Calculated properties

compound & space group & system & experiment & theory & result \\
\hline
cubic LiZrIrSn & F$\bar{4}$3m, #216 & temperature: 300, doping: 20 & - & r2SCAN & inertial (conductivity) effective mass at 300 K with 10²⁰ electrons/cm³ 2.05 m_0; n-type Fermi surface complexity factor N$_{v}$*K* at 10²⁰ cm⁻³ and 300 K 5.3; maximum n-type power factor along the best axis at 300 K (τ = 10 fs) 41.8 μW/(cm K²); hole m*$_{cond}$ at p = 10²⁰ cm⁻³ and 300 K 0.76 m_0; N$_{v}$*K* for holes (p = 10²⁰ cm⁻³, T = 300 K) 8.9; maximum p-type power factor along the best axis at 300 K (τ = 10 fs) 34.5 μW/(cm K²) \\
CuGa5S4 & I-4 & - & - & HSE06 & calculated energy band gap 1.99 eV \\
rhombohedral NaHF$_{2}$ & R$\bar{3}$m, #166 & - & - & diffusion Monte Carlo on cohesion (with LDA's fixed nodes, against r2SCAN+rVV10) & diffusion Monte Carlo correction to the cohesive energy -0.01 eV atom⁻¹ \\
monoclinic B$_{2}$O$_{3}$ & Cc, #9 & - & B2O3 (amorphous, vitreous): density = 1.844 g/cm³ (298 K); B2O3 (hexagonal, P3121): cohesive energy = 6.4718 eV per atom (0 K) & r2SCAN & ρ$_{calc}$ 1.99 g/cm³; cohesive energy per atom 6.70 eV atom⁻¹ \\
trigonal NaVTeO$_{6}$ & P3, #143 & - & - & r2SCAN, for one domain at 0 K & magnitude of the longitudinal piezoelectric coefficient d$_{33}$ along c 0.3 pC/N \\
tetragonal SrCoCuP$_{2}$ & P4/nmm, #129 & - & - & r2SCAN & cell volume per atom 17.0 Å^3/atom \\
tetragonal EuBeF$_{4}$ & I4$_{1}$/a, #88 & - & - & r2SCAN+U, with Eu²⁺ and U = 5 eV & position of the lowest unoccupied 4f level (r2SCAN+U) 15.3 eV; uppermost filled 4f level position calculated with r2SCAN + Hubbard U 4.4 eV \\
monoclinic Rb$_{2}$Co$_{2}$O$_{5}$ & C2/c, #15 & - & - & r2SCAN+U & cell volume per atom 16.9 Å^3/atom \\
orthorhombic K$_{2}$PtSb & Cmcm, #63 & - & - & r2SCAN+rVV10 & ρ$_{calc}$ 5.43 g/cm³; ΔE vs. competing phases 67 meV per atom; cohesive energy per atom 3.15 eV atom⁻¹; density of states at the Fermi level 0.48 per eV per atom \\
rhombohedral Ba$_{4}$S$_{3}$Cl$_{2}$ & R$\bar{3}$m, #166 & - & - & r2SCAN & ρ$_{calc}$ 3.99 g/cm³; ΔE vs. competing phases 41 meV per atom; cohesive energy per atom 4.74 eV atom⁻¹ \\
orthorhombic Ca$_{3}$Fe$_{2}$O$_{5}$Br$_{2}$ & Imm2, #44 & - & - & r2SCAN+rVV10 & ρ$_{calc}$ 4.21 g/cm³; ΔE vs. competing phases 0 meV per atom; cohesive energy per atom 5.23 eV atom⁻¹ \\
triclinic K$_{4}$CuO$_{4}$ & P$\bar{1}$, #2 & - & - & r2SCAN & net spin moment 0.00 μB/atom \\
orthorhombic K$_{3}$AuO & Cmcm, #63 & - & K3AuO (Pm-3m): volume = 28.78 Å³/atom (diffraction) & r2SCAN & cell volume per atom 28.2 Å^3/atom \\
orthorhombic MgBe$_{2}$Se$_{3}$ & Cmc2$_{1}$, #36 & - & - & r2SCAN+rVV10 & E$_{f}$ -1.06 eV atom⁻¹ \\
rhombohedral BaMg$_{4}$GeSb$_{2}$ & R$\bar{3}$m, #166 & - & - & HSEsol & calculated direct gap E$_{g}$^dir 1.37 eV; ρ$_{calc}$ 4.14 g/cm³; ΔE vs. competing phases 13 meV per atom \\
hexagonal NiWN$_{2}$ & P6$_{3}$/mmc, #194 & - & - & r2SCAN+rVV10 & maximum local magnetic moment 1.37 Bohr magnetons; saturation magnetisation μ_0M_s 0.00 T; abs(P(E$_{F}$)) 0.0 %; E(lowest non-FM order) − E(FM) -97 meV per magnetic atom \\
rhombohedral LuGeSe$_{3}$ & R$\bar{3}$, #148 & - & - & r2SCAN+rVV10 & ρ$_{calc}$ 6.13 g/cm³; ΔE vs. competing phases 15 meV per atom; cohesive energy per atom 4.52 eV atom⁻¹ \\
monoclinic ordered LiSr$_{0.5}$Ca$_{0.5}$F$_{3}$ & Cm, #8 & - & - & an optimally tuned hybrid (PBE-based) & optimally tuned α$_{SR}$ 44.7 %; spread Ω of the Wannier function used in the optimal tuning 0.74 Å² \\
orthorhombic YSiTe & Pnma, #62 & - & - & r2SCAN & E$_{f}$ -0.93 eV atom⁻¹ \\
Ba8Mn13Pd3O40 & P2/m & gap: HSE06, wavelength: 589, thickness: 500 & - & r2SCAN+U with independent particles and HSE06's gap & polarization anisotropy of the absorption onset 0.10 eV; absorption coefficient at 589 nm 0.00 per μm; theoretical maximum solar cell efficiency for a film 500 nm thick 3.2 %; ε$_{∞}$ (IPA) 5.24 \\
orthorhombic LaBeO & Cmcm, #63 & - & - & vdW-DF3-opt2 & cell volume per atom 15.1 Å^3/atom \\
hexagonal FeCrVO$_{7}$ & P6$_{3}$, #173 & - & - & r2SCAN+U & calculated energy band gap 2.24 eV \\
monoclinic CoFeMo$_{2}$N$_{4}$ & P2$_{1}$/m, #11 & - & - & r2SCAN & maximum local magnetic moment 3.28 Bohr magnetons; saturation magnetisation μ_0M_s 0.00 T; abs(P(E$_{F}$)) 0.0 % \\
tetragonal Fe$_{2}$Ir & I4/mmm, #139 & - & - & r2SCAN & net spin moment 2.31 μB/atom \\